Simulation summary

formula  symmetry  system  measured  theory  remark  result
Pb3SnS4  C2/m  -  -  GGA-PBEsol  -  formation energy -0.54 eV/atom
ScPd2Zn3  P6/mmm  -  -  PET-MAD-S 1.6 (machine-learned potential)  -  bulk modulus 107 GPa
Zr4C3O  Pm-3m  -  -  TM  -  formation energy -1.47 eV/atom
GaBNP  P3m1  -  -  HSE  -  lowest optical phonon at the zone centre (negative if imaginary) -165.4 cm⁻¹
In3AuSb4  I-42m  -  -  r²SCAN  -  lowest optical phonon at the zone centre (negative if imaginary) 37.96 cm⁻¹
TiCuZnSn  Pmmm  -  -  MS-B86bl  -  density of states within about 0.2 eV of the Fermi level 0.415 states/eV per atom; mean Fermi velocity 4.919 10⁵ m/s
CsLiSe  P4/nmm  -  -  HSE  -  theoretical smallest direct gap 3.376 eV
Na4H2O2BrCl  Pm  uniaxially strained by -1% along [010]  -  HSE  -  volume 16.2 Å³/atom
BeZn4Se2Te3  Cm  -  -  PBE0  -  volume 25.1 Å³/atom
Ga2GeSe  I-42d  -  -  MACE-MPA-0+D3(BJ) (machine-learned potential)  without LO-TO splitting  highest zone-center phonon 259 cm-1
CoNi2Ga  P4/mmm  uniaxially strained by -3% along [001]  -  GGA-PBEsol  -  volume 11.0 Å³/atom
CdSn4O5  I-4m2  on the lattice of CdZn4O5  -  r²SCAN  without LO-TO splitting  highest zone-center phonon 599 cm-1
GaAl3Sb3As  Pmm2  +0.75% isotropic strain within the (100) plane  -  GGA-PBEsol  -  volume 27.7 Å³/atom
LuGa4N5  I4/m  -  -  GGA-PBEsol  -  elastic Debye temperature 572.6 K
SrCaRh4Sn4  Cmmm  -  -  GGA-PBEsol  -  formation energy -0.60 eV/atom
Ga2At3  I41/amd  -1.5% isotropic strain within the (110) plane  -  r²SCAN  doubtful  density of states within about 0.2 eV of the Fermi level 0.145 states/eV per atom
AlIn3NP2As  Pm  -  -  LDA  -  volume 21.1 Å³/atom
SrPbHf2O6  Imm2  uniaxially strained by +1% along [001]  -  GGA-PBEsol  without LO-TO splitting  highest zone-center phonon 792 cm-1
Ba2SrSnO  P4/mmm  -  -  LDA  doubtful: the cell and its end members may not have kept one structure  energy of mixing from Ba3SnO and Sr3SnO in the Pm-3m structure 21.28 meV/atom
Rb2YScSe4  P2/m  -  -  DD-r²SCANH  -  theoretical smallest direct gap 3.130 eV
In3P2As  P3m1  -  -  GW (G0W0@PBE)  -  theoretical smallest direct gap 0.669 eV
Hf2TiS5Se  Cm  -  -  optB88-vdW  doubtful  electron effective mass 0.64 m_e
Hg3NI3  Pm  -  -  GGA-PBEsol  -  lowest optical phonon at the zone centre (negative if imaginary) 15.96 cm⁻¹
MnFe2Al3  P4/mmm  at 8 GPa  -  r²SCAN  -  magnetic moment 0.55 μB/atom
Rb3CuI2  Immm  +1.5% isotropic strain within the (001) plane  -  MACE-MPA-0 (machine-learned potential)  -  energy relative to the unstrained cell 1.002 meV/atom; mean in-plane stress, positive in tension 0.211 GPa
Sc2AsPSe8  C2  -  -  LDA  -  volume 23.6 Å³/atom
Bi2ScAlO6  R3  -  -  MS1  -  volume 12.6 Å³/atom
AgIn2  Fm-3m  -  AgIn2 (I4/mcm): volume = 22.17 Å³/atom (diffraction)  HSE  -  volume 24.6 Å³/atom
Cs2NaZnF6  Fm-3m  at 16 GPa  -  OFR2  doubtful: the average over energy may be far from the value at the Fermi level itself, and can even change the other way  density of states within about 0.2 eV of the Fermi level 1.031 states/eV per atom
SrMgAu2Si2  P-3m1  -  -  GGA-PBEsol  -  volume 19.8 Å³/atom
Ba2FeO3  Immm  -  -  GGA-PBEsol  -  formation energy -2.19 eV/atom
Mo3S3Se2Te  Cm  -  -  MACE-MPA-0+D3(BJ) (machine-learned potential)  -  formation energy -0.75 eV/atom